Simulation summary

clinopyroxene magnesium metagermanate, uniaxially strained by +2.4% along [001] | DFT (PBEsol) | computed band-gap energy: 2.50 eV; vs experimental value: unstrained MgGeO3 (Pbca): optical gap 5.68 eV (polycrystal, 295 K, diffuse reflectance)
NbMoAs2 in Pmm2, +1% biaxial strain in the (010) plane | DFT (PBEsol) | near-Fermi-level density of states (DOS, window half-width ≈ 0.2 eV): 0.438 states/eV per atom | Fermi-surface average of vF: 3.798 10⁵ m/s | ΔE vs. the undeformed cell: 2.399 meV atom⁻¹ | average in-plane stress (tensile positive): 2.400 GPa
PbSe (lead selenide), two-dimensional (2D) nanosheet, +1% in-plane uniaxial strain perpendicular to the shortest lattice vector, other dimensions fixed | DFT (LDA) | computed band-gap energy: 1.09 eV
NdNi₃C in Pm-3m, at a pressure of 4.5 GPa | SevenNet-l3i5 (machine-learned potential) | mean atomic volume: 12.5 Å3/atom
CuSnF₆ in R-3, uniaxially strained by -1% along [0001] | DFT (PBE) | near-Fermi-level density of states (DOS, window half-width ≈ 0.2 eV): 0.508 states/eV per atom | spin polarization near EF: -100 % | maximum atom-resolved spin moment: 0.757 μB
antifluorite dimagnesium carbide | hybrid DFT (HSE06) | computed band-gap energy: 1.41 eV
delta′-niobium nitride in P6₃/mmc | DFT (PBE) | mean atomic volume: 10.7 Å3/atom; vs experimental value: volume 10.55 Å³/atom (diffraction)
Ta₂Re₂SeTe₇ in P3m1, at a pressure of 1.5 GPa | rVV10 | near-Fermi-level density of states (DOS, window half-width ≈ 0.4 eV): 0.750 states/eV per atom
HfTiSn₂O₈ in P3m1, uniaxially strained by +0.5% along [0001] | MACE-MPA-0 (machine-learned potential) | ΔE vs. the undeformed cell: 0.124 meV atom⁻¹ | longitudinal stress in uniaxial tension (+) or compression (−): 0.275 GPa
TaIrSi₂ in Pmn2₁ | PET-MAD-S 1.6 (machine-learned potential) | E_form: -0.41 eV/atom
Sb₂Te₃ (antimony telluride) in R-3m, (0001) plane strained biaxially by -4.5%, remaining dimensions unchanged | MACE-MPA-0+D3(BJ) (machine-learned potential) | ΔE vs. the undeformed cell: 38.37 meV atom⁻¹ | average in-plane stress (tensile positive): -4.759 GPa
CsSrBr3 in P1 | DFT (PBE) | electron band mass: 0.37 m₀
NiCo₂B in Pnma, biaxially strained by +1.5% in the (001) plane | PET-OMat-S (machine-learned potential) | mean atomic volume: 9.5 Å3/atom
CuO (cupric oxide) in Fm-3m | PBE+D3(BJ) | B0: 194 GPa
GaAlAs2 in P3m1, +2% biaxial strain in the (0001) plane | AM05 | computed lowest direct band-gap energy E_dir: 0.490 eV
CaAl₂Si₂O₈ (CAS2) in P-3c1 | MACE-MPA-0 (machine-learned potential) | E_form: -3.17 eV/atom; vs experimental value: CaAl2Si2O8 (anorthite, P-1): formation enthalpy -4227.8 kJ/mol, or -3.3707 eV/atom (298 K, calorimetry)
LiGaO2 in Cmmm | DFT (PBE) | minimum optical phonon frequency ω_min at the Γ point (imaginary modes negative): 71.27 cm^-1
Ag6STeI2 in C2, -0.75% uniaxial strain along [001] | PBE0@PBE | computed band-gap energy: 1.95 eV
LiH2OBr in Cmcm | PBEsol+D3 (remark: doubtful) | harmonic mean of the directional hole effective masses: 1.162 m₀
TiZrTe4 in P2/m, +1.2% uniaxial strain along [010] | rev-vdW-DF2 | ΔE vs. the undeformed cell: 0.788 meV atom⁻¹ | longitudinal stress in uniaxial tension (+) or compression (−): 0.748 GPa
ZrPbS in P4/nmm, biaxially strained by -1.5% in the (001) plane | DFT (PBE) (remark: doubtful: it includes the strain energy of another functional's geometry) | ΔE vs. the undeformed cell: 19.50 meV atom⁻¹
wurtzite GaP in P63mc, +1.5% uniaxial strain along [1-100] | DFT (PBEsol) | electron band mass: 0.17 m₀; vs experimental value: GaP (F-43m): electron mass 0.25 m_e (n-type, cyclotron mass, B along [100], pulsed-field cyclotron resonance)
GaAl₃O₆ in R3 | PBE0@PBE | computed lowest direct band-gap energy E_dir: 7.435 eV; vs experimental value: GaAl3O6 (alloy, R-3c): band gap 7.88 eV (film, XPS energy-loss onset)
WP (tungsten phosphide) in P-6m2 | DFT (LDA) | mean atomic volume: 14.1 Å3/atom; vs experimental value: WP (Pnma): volume 14.39 Å³/atom (diffraction)
InGaNSb in P3m1 | PET-OMat-S (machine-learned potential) (remark: without LO-TO splitting) | highest phonon wavenumber at q = 0 (without LO–TO splitting): 496 cm^-1
CoPdNi₂Si₈ in Cm, at a pressure of 3 GPa | DFT (r2SCAN) | cell parameter a: 12.70 Å | b lattice parameter: 3.803 Å | lattice parameter c: 6.660 Å | mass density: 5.306 g/cc | mean nearest-neighbor separation: 2.304 Å | shortest Si nearest-neighbour distance: 2.278 Å
SnGe₂Se₃ in P-3m1 | DFT (PBE) | mean atomic volume: 24.3 Å3/atom
GaS (gallium(II) sulfide), two-dimensional (2D) nanosheet, under an in-plane biaxial strain of +3.6% | PW91 | computed band-gap energy: 1.35 eV
Ta2O5 in Cmmm, -1% uniaxial strain along [010] | DFT (PBE) | ΔE vs. the undeformed cell: 1.238 meV atom⁻¹ | longitudinal stress in uniaxial tension (+) or compression (−): -2.634 GPa
Hf₂S₃Se in P3m1, at a pressure of 2 GPa | optB88-vdW | electron band mass: 0.50 m₀
Pb₂Ru₂O₅ in P4/mmm | DFT (PBEsol) | E_form: -0.85 eV/atom
3C-silicon carbide, biaxially strained by +1% in the (111) plane | DFT (PBEsol) | computed lowest direct band-gap energy E_dir: 4.349 eV; vs experimental value: unstrained SiC (3C, F-43m): smallest direct gap 5.8 eV (X5v-X1c critical point transition, assigned with band calculation, reflectivity)